First-principles data

Crystal & Space group & Case & Method & Result & expt. \\
\hline
ZnMgSbI & P-3m1, #164 & - & HSE06 & calculated energy gap 0.4 eV & - \\
Pt$_3$Ca$_2$O$_8$ & R-3m, #166 & - & r²SCAN & cell volume per atom 13 Å³ per atom & volume 13.13 Å³/atom (diffraction) \\
Ga$_{12}$CdAg$_2$Te$_{20}$ & R3, #146 & - & r²SCAN+rVV10 & bulk modulus K 27 GPa & - \\
ScTe & P6$_3$/mmc, #194 & - & r²SCAN+rVV10, from the Fermi surface & ⟨ω$_p$⟩ 2.33 eV & - \\
BiRbO$_2$ & Pbcn, #60 & - & DD-RSH-CAM with spin-orbit coupling & calculated DD-RSH-CAM E$_g$(min. direct) − E$_g$(fundamental) 0.02 eV & - \\
IrTe$_3$ (010) surface & Pca2$_1$, #29 & - & r²SCAN+rVV10 & surface energy γ 0.6 J m⁻² & - \\
In$_2$Te$_3$Se$_2$ & C2/m, #12 & - & G0W0@r²SCAN (with r²SCAN's spin-orbit coupling added) & calculated E$_g$^dir (G0W0+SOC) 1.87 eV; calculated E$_g$,dir − E$_g$ (G0W0+SOC) 0.19 eV & - \\
In$_2$HgTe$_4$ & R3, #146 & temperature: 600, bands: hse06, carriers: holes, doping: 19 & strained cells' levels (r²SCAN, without spin-orbit coupling) & valence-band deformation potential 2.0 eV & - \\